Simulation summary

W₃Te₅S in Cm by DFT (LDA) => mean electron effective mass 0.87 m_e
Sb2STe2 in P21/m by DFT (r2SCAN) => highest zone-centre vibration of the computed cell 271.9 cm⁻¹
ZrO₂ in P4₂/nmc by DFT (LDA) => calculated smallest direct gap 4.065 eV; vs experiment: ZrO2 (tetragonal, P42/nmc): smallest direct gap = 5.87 eV (film, nanostructure, 5 nm layers in Al2O3 nanolaminate, Al2O3 absorption subtracted, optical transmission and reflection)
ordered Sn₁.₅Ge₀.₅C in P3m1 by DFT (LDA) => density of states within about 0.2 eV of the Fermi level 0.239 states/eV per atom
ScInAl₂O₆ in Cm by AM05 => mean electron effective mass 0.38 m_e
Li₉Al₄ in C2/m, (001) facet, 15.5 Å film by DFT-PBEsol => mean distance to the nearest neighbour 2.694 Å, distance between the film's outermost nuclei 15.20 Å, shortest distance between two atoms 2.633 Å
ordered Mg₀.₅Zn₀.₅O in R3m, (11-20) facet, 6.5 Å film by hybrid DFT (HSE06) => electron affinity 3.0 eV
Ag₂Cu₂Al in I4mm, (110) facet, 6.3 Å film by DFT-PBEsol => work function 4.6 eV
Sn3SSe5 in Cm by r2SCAN+D3(BJ) => lattice constant a 14.03 Å, lattice constant b 3.799 Å, lattice constant c 9.034 Å, density 5.600 g/cm³, mean distance to the nearest neighbour 2.664 Å, β of the conventional cell 105.4 °
w-BN in P63mc, neutral B vacancy, under +2.4% of biaxial strain in the (0001) plane, 48-atom cell by DFT-PBE => mean outward shift of the defect site's first shell of neighbours 0.175 Å, largest shift of a host atom 0.191 Å
Re3Ni, (0001) film, about 9 Å thick by revPBE => density of states within about 0.2 eV of the Fermi level 0.621 states/eV per atom
InGaO₃ II, (10-10) facet, 5.7 Å film by DFT-PBEsol => calculated smallest direct gap 1.242 eV; vs experiment: bulk InGaO3 (β-Ga2O3 type, C2/m): band gap = 3.3 eV (approximate)
IrCuAl2 in Cmme, neutral Cu-on-Ir antisite, 32-atom cell by DFT-PBE => density of states within about 0.4 eV of the Fermi level 0.199 states/eV per atom
Lu₃GaO₆ in R-3, Cd-on-Ga substitution (CdGa) (site 2 of 2), 1 in 4 by DFT-PBEsol => substitution energy 4.3 eV
GaAl₅Sb₆ in Pm, neutral missing Sb atom (VSb) (site 3 of 6), 24-atom cell by PBE+D3(BJ) (remark: doubtful) => net spin moment of the cell 0.323 μB, largest spin moment on one atom 0.067 μB
ordered Ta₀.₅Nb₀.₅WMo in Amm2, (010) facet, 4.5 Å film by DFT-PBEsol => mean distance to the nearest neighbour 2.598 Å, distance between the film's outermost nuclei 2.322 Å, shortest distance between two atoms 2.522 Å
FeI2 in P-3m1, sheet, 1 layer by DFT (LDA) => density of states within about 0.2 eV of the Fermi level 1.264 states/eV per atom, spin polarisation near the Fermi level -97.67 %, largest spin moment on one atom 3.253 μB
ZrGeSb in P4/nmm, (101) facet, 13.8 Å film by DFT-PBEsol => mean distance to the nearest neighbour 2.793 Å, distance between the film's outermost nuclei 12.77 Å, shortest distance between two atoms 2.602 Å
vacancy-ordered double perovskite Cs₂TeCl₆, (111) facet, 12.1 Å film by HSE06@PBE => calculated band gap 3.5 eV; vs experiment: bulk Cs2TeCl6 (Fm-3m): optical gap = 2.51 eV (powder, optical absorption edge)
Sr₂NF, (11-20) slab, about 8 Å thick ({110} on the underlying cubic axes), with Cl for the outermost F by DFT-PBEsol => electron affinity 1.8 eV
ordered Sn₀.₂₅Si₀.₇₅ in P-6m2 by DFT (r2SCAN) (remark: doubtful) => density of states within about 0.4 eV of the Fermi level 0.075 states/eV per atom
ordered Ga₀.₅Al₀.₅P₀.₂₅As₀.₇₅ in P1, neutral Ga on the As site (GaAs) (site 2 of 3), 32-atom cell, from the pure elements by PET-OMat-S (machine-learned potential) => formation energy 2.2 eV
TiGeSi in C2/c, (001) facet, 6.5 Å film by r2SCAN+rVV10 => work function 4.0 eV
CdZnSnGeO6 in R3, neutral Ge vacancy, 40-atom cell by PBE+D3(BJ) => net spin moment of the cell 4 μB, largest spin moment on one atom 0.448 μB
GeSSe, neutral Se on the Ge site (SeGe) in a sheet, under -1% of biaxial strain in its plane, 36-atom cell by DFT (LDA) (remark: doubtful) => ionization energy 5.8 eV
ordered InSe₀.₅S₀.₅ in P-6m2, Ge-on-In substitution (GeIn) (next to 1 In and 3 Se), 1 in 16 by PBE+D3(BJ) (remark: doubtful: the moment doesn't fit the electron count, so bands are partly filled on this k-mesh) => net spin moment of the cell 0.557 μB, largest spin moment on one atom 0.059 μB
1T-HfS₂, 2D sheet, 1 layer by MS2 => electron affinity 5.2 eV
GeHfO₄ in P6₃mc by revPBE => volume 26 Å³/atom; vs experiment: GeHfO4 (I41/a): volume = 10.34 Å³/atom (diffraction)
PtS₂ in P-3m1, 2D sheet, 4 layers by PBE+D3(BJ) => ionization energy 5.3 eV
YB₄ in P4/mbm, (100) facet, 7.0 Å film by DFT (r2SCAN) (remark: doubtful) => density of states within about 0.2 eV of the Fermi level 0.171 states/eV per atom
Ti2NbN3 in I4/mmm, (001) surface, 12.8 Å film by DFT-PBEsol => density of states within about 0.2 eV of the Fermi level 0.470 states/eV per atom
ordered W₀.₅Mo₀.₅Se₁.₅Te₀.₅ in P3m1, Ta-on-W substitution (TaW), 1 in 4 by optB88-vdW (remark: doubtful: it includes the strain energy of another functional's geometry) => substitution energy -0.7 eV